compound  symmetry  system  functional  V/N [Å^3/atom]  experiment
NbIr2  Cmcm, no. 63  -  MACE-MPA-0 (machine-learned potential)  15.7  -
CsSnH2Br  Cm  -  HSE06  30.7  -
Al4P3Sb  Pmm2, no. 25  -  LDA  21.9  -
SrMgZn2Ge2  P-3m1, no. 164  -2.4% isotropic strain within the (0001) plane  PBEsol  19.8  -
In2AlNAs2  I-4m2, no. 119  -  PBEsol  21.7  -
BeCu2Cl4  I-42m  at 16 GPa  LAK  16.0  -
ScVB4  P6/mmm  -  PBEsol  8.6  -
Bi2GeTe4  C2/m, no. 12  -  MACE-MPA-0 (machine-learned potential)  33.8  Bi2GeTe4 (R-3m): volume 29.61 Å³/atom (diffraction)
indium(III) nitride  F-43m, no. 216  -  SevenNet-l3i5 (machine-learned potential)  16.2  InN (P63mc): volume 15.39 Å³/atom (diffraction)
BaAg2SiS2Te2  C2, no. 5  -  PBEsol  26.0  -
orthorhombic cesium lead tribromide  Pnma, no. 62  -  vdW-DF3-opt2  36.9  volume 39.83 Å³/atom (diffraction)
chalcopyrite magnesium germanium phosphide  -  -1% isotropic strain within the (100) plane  HISS+SOC  21.5  -